First-principles data

Compound; Symmetry; Case; experiment; Functional; Remark; Result
Ta2GeC; R3m; -; -; DFT (LDA); -; volume 13.6 Å^3/atom
Li2O; P42/mnm; -; Li2O (Fm-3m): volume = 8.23 Å³/atom (diffraction); MACE-MPA-0+D3(BJ) (machine-learned potential); -; volume 9.3 Å^3/atom
lithium peroxide (LiO); C2/m; ε = -3.6% along [010], all other strain components zero; -; DFT (r2SCAN); -; "average nearest-neighbor distance 1.708 Å; distance from oxygen to the closest atom in its first coordination shell 1.511 Å; longest O–neighbour distance in the first coordination sphere 1.511 Å"
PbBrI; R-3m; at a pressure of 3 GPa; -; HSE06+D3; -; frequency of the lowest Γ-point optical mode (negative values denote imaginary frequencies) 23.42 cm^-1
CaSn4; I4/mmm; -; -; PET-MAD-S 1.6 (machine-learned potential); without LO-TO splitting; highest optical phonon frequency at Γ 131 cm^-1
ordered Ga0.75Al0.25P; R3m; uniaxially strained by -2.4% along [0001]; -; hybrid DFT (HSE06); -; theoretical VBM–CBM gap 2.02 eV
K2AcSbS4; P2/m; -; -; DFT-PBEsol; -; "VRH shear modulus G 22.57 GPa; Hill-averaged Young's modulus 56.97 GPa; VRH Poisson's ratio 0.262; isotropic aggregate VP 4.114 km/s; polycrystalline transverse sound velocity 2.336 km/s"
Sr3Hg2Mg2P4; P-3m1; -; -; PET-OMAD-S (machine-learned potential); -; frequency of the lowest Γ-point optical mode (negative values denote imaginary frequencies) 47.07 cm^-1